Simulation summary

DFT-r2SCAN gives an Al-on-Cd substitution ($\mathrm{Al_{Cd}}$) in chalcopyrite CdSiAs$_{2}$ (substitution level 1/8) an a-axis lattice constant of 5.915 angstrom, a lattice parameter c of 10.88 angstrom, an avg. dopant–NN distance (4 neighbors) of 2.501 angstrom and a relative change in volume per atom of -0.796 %.
DFT-r2SCAN gives Al substituting for Si (next to 4 Si and 8 Ti) in Ti4Si3Ge [Fmmm] (16.7% Al) an a-axis lattice constant of 7.423 angstrom, a cell parameter along the b axis of 7.649 angstrom, a lattice parameter c of 8.428 angstrom, an avg. dopant–NN distance (12 neighbors) of 2.775 angstrom and a relative change in volume per atom of 0.741 %.
DFT-PBEsol gives ordered Hf$_{0.5}$Zr$_{0.5}$Si [Pmc2$_{1}$] an a-axis lattice constant of 3.766 angstrom, a cell parameter along the b axis of 5.240 angstrom and a lattice parameter c of 6.887 angstrom.
DFT-PBEsol predicts that ordered Si$_{1.5}$Ge$_{1.5}$N$_{4}$ [R3] has an a-axis lattice constant of 9.377 angstrom and a lattice parameter c of 5.758 angstrom.
DFT-r2SCAN gives anti-NiAs-type NbN an a-axis lattice constant of 2.969 angstrom, a lattice parameter c of 5.581 angstrom, a calculated density of 8.332 g/cm³, a mean nearest-neighbour distance of 2.210 angstrom and a shortest interatomic distance d$_{min}$ of 2.210 angstrom. When it is measured, a = 2.968, c = 5.535 Å (δ (NbN II), hexagonal, X-ray powder diffraction). When NbN (hexagonal) is measured, the density is 8.4 g/cm³.
DFT-PBE predicts that BeTiB [P-6m2] has an a-axis lattice constant of 3.275 angstrom and a lattice parameter c of 3.153 angstrom.
DFT-PBEsol gives a B-on-N substitution ($\mathrm{B_{N}}$) (next to 3 Mo and 3 Nb) in MoNb$_{2}$N$_{3}$ [P$\bar{6}$m2] (substitution level 1/12) an a-axis lattice constant of 2.921 angstrom, a lattice parameter c of 8.519 angstrom, an avg. dopant–NN distance (6 neighbors) of 2.218 angstrom and a relative change in volume per atom of 0.863 %.
DFT-r2SCAN predicts that CaPdPb [P-62m] has an a-axis lattice constant of 7.925 angstrom and a lattice parameter c of 3.861 angstrom. When it is measured, a = 7.845, c = 3.883 Å (diffraction).
DFT-PBE gives Ga$_{2}$In$_{4}$As$_{5}$Sb [P3m1] an a-axis lattice constant of 4.332 angstrom and a lattice parameter c of 21.22 angstrom.
DFT (LDA) gives ordered Zr$_{0.25}$Ti$_{0.75}$O$_{2}$ [Cmmm] an a-axis lattice constant of 6.494 angstrom, a cell parameter along the b axis of 6.549 angstrom, a lattice parameter c of 6.003 angstrom, a calculated density of 4.720 g/cm³, a mean nearest-neighbour distance of 1.945 angstrom and a shortest interatomic distance d$_{min}$ of 1.918 angstrom.
DFT-r2SCAN gives a S-on-Cl substitution ($\mathrm{S_{Cl}}$) (site 2 of 4) in FeKCl$_{4}$ [P2$_{1}$/c] (substitution level 1/16) an a-axis lattice constant of 7.336 angstrom, a cell parameter along the b axis of 9.987 angstrom, a lattice parameter c of 11.89 angstrom, an average distance from the dopant atom to the nearest neighboring atom of 2.153 angstrom and a relative change in volume per atom of -0.716 %.
DFT-PBE predicts that a (111) film of W (about 7 Å thick) has an a-axis lattice constant of 4.501 angstrom, a mean nearest-neighbour distance of 2.605 angstrom and a z$_{max}$ − z$_{min}$ of the atomic positions of 5.922 angstrom.
DFT-PBEsol gives a F-on-O substitution ($\mathrm{F_{O}}$) (site 1 of 2) in RuTiPb$_{2}$O$_{6}$ [I4/m] (8.33% F substitution) an a-axis lattice constant of 5.597 angstrom, a lattice parameter c of 7.876 angstrom, an avg. dopant–NN distance (2 neighbors) of 2.117 angstrom and a relative change in volume per atom of 2.183 %.
PBE+D3(BJ) gives alpha-SnO an a-axis lattice constant of 3.838 angstrom, a lattice parameter c of 4.747 angstrom, a calculated density of 6.397 g/cm³, a mean nearest-neighbour distance of 2.243 angstrom and an average layer spacing d$_{avg}$ of 4.747 angstrom. In experiments on it, a = 3.81 Å (tP4) and the density is 6.446 g/cm³ (tetragonal).
DFT-PBEsol predicts that Ga$_{3}$PAs$_{2}$ [Imm2] has an a-axis lattice constant of 3.948 angstrom, a cell parameter along the b axis of 11.85 angstrom and a lattice parameter c of 5.586 angstrom.
DFT-PBE predicts that In substituting for Sn in TiSnO4 [I-4m2] (1 in 5) has an a-axis lattice constant of 3.897 angstrom, a lattice parameter c of 10.44 angstrom, an avg. dopant–NN distance (6 neighbors) of 2.173 angstrom and a relative change in volume per atom of 1.075 %.
DFT-PBEsol gives Al substituting for Si (next to 2 Ge, 1 Ir and 5 Ni) in IrNi3GeSi3 [Pm] (1 in 12) an a-axis lattice constant of 5.258 angstrom, a cell parameter along the b axis of 3.368 angstrom, a lattice parameter c of 5.798 angstrom, an avg. dopant–NN distance (8 neighbors) of 2.535 angstrom and a relative change in volume per atom of 0.337 %.
DFT-r2SCAN gives a N-on-O substitution ($\mathrm{N_{O}}$) (site 6 of 6) in Nb$_{2}$TaK$_{3}$O$_{9}$ [Cm] (5.56% N substitution) an a-axis lattice constant of 5.680 angstrom, a cell parameter along the b axis of 5.686 angstrom, a lattice parameter c of 12.10 angstrom, an avg. dopant–NN distance (2 neighbors) of 2.057 angstrom and a relative change in volume per atom of 0.840 %.
DFT-PBE gives a substitutional Mn dopant ($\mathrm{Mn_{V}}$) in V [Im$\bar{3}$m] (substitution level 1/32) an a-axis lattice constant of 2.988 angstrom, an avg. dopant–NN distance (8 neighbors) of 2.534 angstrom and a relative change in volume per atom of -0.814 %.
DFT-PBE predicts that Ta6CN2 [P-31m] has an a-axis lattice constant of 5.343 angstrom and a lattice parameter c of 4.952 angstrom.
DFT-r2SCAN predicts that a N-on-O substitution ($\mathrm{N_{O}}$) in calcite-type InBO$_{3}$ (substitution level 1/24) has an a-axis lattice constant of 4.853 angstrom, a lattice parameter c of 15.54 angstrom, an average distance from the dopant atom to the nearest neighboring atom of 1.452 angstrom and a relative change in volume per atom of 0.587 %.
DFT-PBE gives ordered LiTa$_{0.5}$Nb$_{0.5}$O$_{3}$ [Amm2] an a-axis lattice constant of 5.672 angstrom, a cell parameter along the b axis of 6.639 angstrom, a lattice parameter c of 7.622 angstrom, a calculated density of 4.440 g/cm³, a mean nearest-neighbour distance of 1.910 angstrom and a shortest interatomic distance d$_{min}$ of 1.783 angstrom.
DFT-PBEsol predicts that ordered Sn$_{0.25}$Si$_{0.25}$Ge$_{0.5}$ [P$\bar{4}$m2] has an a-axis lattice constant of 4.109 angstrom and a lattice parameter c of 5.852 angstrom.
DFT-PBEsol gives Heusler SnFe$_{2}$Ti an a-axis lattice constant of 5.960 angstrom. When it is measured, a = 6.065 Å (L2_1 full Heusler, 300 K, synchrotron powder XRD).